DFT (PBE) gives Fe5Dy8C12 (space group C2/m, monoclinic) a volume per atom of 14 Å³/atom.
rigid-ion Morse (force field) predicts that tetragonal TiCaO3 (space group I4/mcm, tetragonal) has a volume per atom of 11 Å³/atom. As measured, it has a volume of 11.76 Å³/atom (298 K, diffraction).
MACE-MPA-0 (machine-learned potential) gives Ruddlesden-Popper SnBa2O4 a volume per atom of 17 Å³/atom. When SnBa2O4 (I4/mmm) is measured, the volume is 16.17 Å³/atom (diffraction).
r2SCAN meta-GGA predicts that Sn3Ti2O10 (space group Cmmm, orthorhombic) has a volume per atom of 11 Å³/atom.